Simulation summary

DFT-r2SCAN predicts that a (10-10)-oriented kappa-phase Mo4Zr9B surface (remark: on the first side of (10−10), with the saddle 0.62 eV below the gas) has a barrier to splitting gaseous NH3 in r2SCAN of 0.00 eV.
G0W0 with spin-orbit coupling predicts that trigonal Pb2GeTeSe2 (P3m1, trigonal) has a calculated band gap of 0.56 eV.
DFT-PBEsol predicts that NdVGe3 (P63/mmc) (remark: 4f moments left out) has a net magnetic moment of 0.00 μB/atom.
DFT-r2SCAN predicts that a (110)-oriented tetragonal iron beryllium silicide Fe2BeSi surface (I4/mmm, tetragonal) has a surface energy of 2.40 J/m2.
When MgCuSb (F-43m) is measured, the volume is 19.55 Å³/atom (diffraction). r²SCAN+rVV10 gives half-Heusler MgCuSb (F-43m) a volume of 19.5 Å³/atom.
r²SCAN+rVV10 predicts that a neutral Sn monovacancy (V_Sn) in tetragonal SnHg2SiAs4 (I-4, tetragonal) (Sn-rich) has a formation energy of 3.07 eV.
DFT-r2SCAN gives the (01-1) surface of γ-CuMoO4 (P-1) a surface energy of 0.20 J/m2.
DFT-r2SCAN gives a neutral N monovacancy (V_N) in rhombohedral hafnium nitride Hf4N3 (R3m, rhombohedral) a change of the net moment by a vacancy of -5.46 μB.
DFT-r2SCAN predicts that a native O interstitial (O_i) in hexagonal gadolinium indate has a binding energy of one added O atom of -1.29 eV, a volume that one added O atom takes up of 3.6 Å³ and a change of the cell's net moment with one O atom added of 0.00 μB.
DFT-r2SCAN predicts that a (110)-oriented B2 nickel monoaluminide surface has an adsorption energy of O by r2SCAN of -0.68 eV, an adsorption energy of C by r2SCAN of 2.44 eV and an adsorption energy of C less that of O by r2SCAN of 3.12 eV.
r²SCANh predicts that trigonal Ti7ZrCa8Te8O48 (P312, trigonal) has a formation energy of -2.46 eV/atom.
DFT-r2SCAN predicts that Sc3InO6 (R-3) has a density of 4.68 g/cm³ and a cohesive energy of 6.45 eV/atom.
DFT-r2SCAN predicts that a (31-2)-oriented monoclinic Fe-Co compound Fe3Co7 surface (C2/m, monoclinic) has a work function of 4.86 eV.
DFT-r2SCAN predicts that the (110) surface of B2 CoGa (Pm-3m) (no spin) has a surface energy of 1.61 J/m2.
r²SCAN+rVV10 gives a (110)-oriented tetragonal rubidium copper oxide RbCuO surface (I4/mmm, tetragonal) an ionization energy of 2.51 eV.
G₀W₀@r²SCAN gives tetragonal TlBC4N4 (thallium tetracyanoborate) (I41/a, tetragonal) a calculated excess of the least direct gap over the band gap by G0W0, before the exciton of 0.01 eV.